r2SCAN meta-GGA predicts that SnGe2Si3N8 (Pm) (remark: without LO-TO splitting) has an ω_max(Γ) of 1027 1/cm.

GGA-PBE predicts that CsCl-type HfCo has a volume of 15.8 Å³/atom. Experiment gives HfCo (Pm-3m) a volume of 15.84 Å³/atom (diffraction).

GGA-PBEsol predicts that monoclinic YSc2InN4 (Cm, no. 8) has a lattice parameter along the a axis of 21.22 Å, a b of 3.283 Å, a length of lattice vector c of 5.691 Å, a density ρ of 5.883 g cm⁻³, an average nearest-neighbor distance ⟨dNN⟩ of 2.273 Å and an interaxial angle β in the conventional cell of 95.14 deg.

DFT-LDA predicts that InPbTe (R-3m) (at 4.5 GPa) has an electronic density of states near the Fermi level (within about 0.2 eV) of 0.135 states/eV per atom.

GFN1-xTB (tight binding) predicts that a sheet of TiSe2 (+1.2% biaxial strain in its plane) has a ΔE vs. the undeformed cell of 1.316 meV atom⁻¹ and an average in-plane stress (tensile positive) of 0.453 N/m.

PET-OMAD-S (machine-learned potential) gives tetragonal TaW4GeSi9 (I4mm, no. 107) (+1% biaxial strain in the (001) plane) a ΔE vs. the undeformed cell of 3.692 meV atom⁻¹ and a mean in-plane stress (negative in compression) of 4.239 GPa.

r2SCAN meta-GGA gives tetragonal Ba2TiTaO6 (P4/mmm, no. 123) (+2.25% shear strain between [100] and [001]) an electronic density of states near the Fermi level (within about 0.2 eV) of 0.233 states/eV per atom, a ΔE vs. the undeformed cell of 2.230 meV atom⁻¹ and a τ_shear of 2.410 GPa.

GGA-PBE predicts that V2W3N5 (P-6m2) (+2.4% uniaxial strain along [0001]) has a theoretical electronic band gap of 0.00 eV.

PET-MAD-S 1.6 (machine-learned potential) gives tetragonal Na2Ni2CS (P4mm, no. 99) (-1% biaxial strain in the (001) plane) (remark: doubtful: it relaxed to a cell whose proportions differ from the given one's by over 8%) a ΔE vs. the undeformed cell of 0.901 meV atom⁻¹ and a mean in-plane stress (negative in compression) of -1.010 GPa.

r2SCAN meta-GGA gives CaVAsO6 (Cm) (-1% biaxial strain in the (001) plane) a volume of 14.1 Å³/atom.

r2SCAN meta-GGA predicts that orthorhombic HCoSe2 (Cmcm, no. 63) (at 5 GPa) has a volume of 15.6 Å³/atom.

GGA-PBE predicts that rhombohedral ordered Cd0.5Zn0.5SnO3 (R3, no. 146) has an effective mass of electrons of 0.16 m_0.

GGA-PBEsol gives tetragonal Pb2TiTaO6 (P4/mmm, no. 123) an enthalpy of formation of -2.31 eV/atom.

GGA-PBEsol predicts that Co2PtPd (Pmmm) has a net spin moment of 1.14 μB/atom.

GGA-PBEsol gives wurtzite magnesium monoxide (on the lattice of ZnO) an effective mass of electrons of 0.34 m_0.

MACE-MPA-0 (machine-learned potential) predicts that orthorhombic ordered Ba0.5Sr0.5RuO3 (Amm2, no. 38) has a lowest ω_opt(Γ) (< 0 if imaginary) of 79.94 1/cm.

GGA-PBE predicts that orthorhombic ordered In0.5Ga0.5Se (I222, no. 23) (+1% uniaxial strain along [010]) has a theoretical electronic band gap of 0.00 eV.

GGA-PBEsol gives cubic Laves phase Pt2La an electronic density of states near the Fermi level (within about 0.2 eV) of 0.373 states/eV per atom.

GGA-PBEsol predicts that Mn2CoNi5 (Pmmm) has a net spin moment of 1.13 μB/atom.

WC predicts that PtNi3Ge4 (Pmc21) (+4.5% uniaxial strain along [100]) (remark: doubtful) has a ΔE vs. the undeformed cell of 7.425 meV atom⁻¹.

GGA-PBEsol gives Ce2SnO6 (P-3m1) a volume of 12.5 Å³/atom.

GGA-PBEsol gives trigonal BaZn2P2 (P-3m1, no. 164) a lowest ω_opt(Γ) (< 0 if imaginary) of 72.48 1/cm.

GGA-PBEsol gives tetragonal ordered Ti0.5Zr0.5N (P4/mmm, no. 123) a lowest ω_opt(Γ) (< 0 if imaginary) of 226.0 1/cm.

PET-MAD-S 1.6 (machine-learned potential) gives tetragonal ThGeTe (I4/mmm, no. 139) an enthalpy of formation of -1.19 eV/atom.